[MACE-MPA-0 (machine-learned potential)] C40 TiSi2: elastic constant C44 = 109.3 GPa, Poisson's ratio νH in the Hill approximation = 0.221, polycrystalline longitudinal elastic wave velocity vl = 8.846 km s⁻¹, vt (polycrystal) = 5.293 km s⁻¹, Debye temperature ΘD from the average sound velocity = 724.9 K; vs measured: TiSi2 (Fddd): Poisson's ratio = 0.24, longitudinal speed of sound = 8.629 km/s (single crystal, Hill average of Nakamura's measured single-crystal elastic constants), transverse speed of sound = 5.345 km/s (single crystal, Hill average of Nakamura's measured single-crystal elastic constants), Debye temperature = 662 K (single crystal, calorimetric, T^3 term of the specific heat)